DFT results

We ran DFT (r2SCAN) on arsenic replacing silicon (As_Si) (site 2 of 2) in NiSi3P4 (I-42m) (1 of 12 replaced) and found that its theoretical widest gap in the density of states around EF is 0.220 eV and its theoretical gap between the highest occupied and lowest unoccupied levels is 0.000 eV. We ran DFT (PBEsol) on Cd2Sn2Hg4Te7S (I4/mmm) and found that its formation enthalpy is -0.2 eV atom⁻¹. When the (11-20) surface of Ti2SeS (P-6m2) (9.8 Å film) is calculated with DFT (r2SCAN), the electron work function is 3.8 eV. When a sheet of VNbSe4 (P2/m) (2 layers) is calculated with PBE+D3(BJ), the magnetic moment per atom is 0.2 μ_B/atom. When a neutral Pt-on-Se antisite in PtSeTe (P-3m1) (24-atom cell) is calculated with DFT (PBE), the N(E) within ~0.4 eV of EF is 0.359 states/eV per atom. We ran SevenNet-0 (machine-learned potential) on a neutral Hf-on-Ti antisite (next to 3 N and 3 O) in Hf3Ti3N4O6 (Amm2) (48-atom cell, from the pure elements) and found that its E_form is -1.1 eV. We ran DFT (PBEsol) on Fe substituting for W (next to 2 Mo and 6 W) in TaW5Mo2 (Pm) (1 in 20) and found that its ΔE_sub is 0.9 eV. We ran DFT (PBE) on the (010) surface of InGaAlP3 (Imm2) (6.0 Å film) and found that its surface energy per unit area is 0.8 J/m2. When a neutral oxygen vacancy (V_O) (site 4 of 4) in Y2TaNbO8 (C2) (vs. pure elements, 24 atoms/cell) is calculated with MACE-MPA-0 (machine-learned potential), the E_form is 6.2 eV. When Ga5As3Sb2 (Cm) is calculated with DFT (PBE), the mean separation ⟨d⟩ between gallium and its 4 closest neighbors is 2.573 Å. When GeSiO4 (I4_1md) is calculated with DFT (PBEsol), the electron band mass is 0.34 m₀. In the lab, NbO (Pm-3m) shows a volume of 12.44 Å³/atom (diffraction). We ran MACE-MPA-0 (machine-learned potential) on niobium monoxide (Pm-3m) and found that its volume per atom is 13 A^3/atom. We ran DFT (PBEsol) on a neutral silicon vacancy (V_Si) in beta-silicon nitride (P6_3/m) (28-atom supercell, N-rich conditions) and found that its E_form is 9.0 eV. We ran DFT (PBE) on TiRuSi (Pnma) and found that its formation enthalpy is -0.8 eV atom⁻¹. We ran DFT (PBE) on Sn2Pb5Si (Pm) and found that its volume per atom is 39 A^3/atom. Measurements on ZnS (cubic, F-43m) find an electron affinity of 3.9 eV (298 K). We ran DFT (PBE) on a (11-20)-oriented surface of hexagonal zinc sulfide (film thickness 7.6 Å) and found that its electron affinity is 3.4 eV. Experiment gives ScB2 (P6/mmm) a volume of 10.08 Å³/atom (diffraction). When scandium diboride (Cmmm) is calculated with DFT (PBE), the volume per atom is 10 A^3/atom. We ran PBE+D3(BJ) on a two-dimensional crystal of iron(II) sulfide (P4/nmm) (2-layer) (remark: doubtful) and found that its cleavage energy is 0.5 J/m2. When Hf2ZrTiO8 (C222) is calculated with DFT-LDA (remark: doubtful: it includes the strain energy of another functional's geometry), the formation enthalpy is -3.8 eV atom⁻¹. We ran PET-MAD-S 1.6 (machine-learned potential) on Zn4Sn2SiGeN8 (P1) and found that its formation enthalpy is -0.4 eV atom⁻¹. We ran DFT (PBEsol) on the (100) surface of SrScSi4 (I-4m2) (6.3 Å film) (remark: doubtful) and found that its N(E) within ~0.2 eV of EF is 0.461 states/eV per atom. When a two-dimensional crystal of 1T-platinum diselenide (P-3m1) (1 monolayer) is calculated with DFT-LDA, the ionisation energy is 5.9 eV. We ran BLYP on a (001)-oriented surface of tantalum disilicide (I4/mmm) (film thickness 16.3 Å) and found that its N(EF) is 0.316 states/eV per atom. We ran GFN1-xTB (tight binding) on tellurium replacing selenium (Te_Se) (next to 3 Nb) in NbMoSe4 (P-6m2) (1 of 16 replaced) (remark: doubtful: it relaxed to a cell whose proportions differ from the given one's by over 8%) and found that its N(E) within ~0.4 eV of EF is 0.533 states/eV per atom.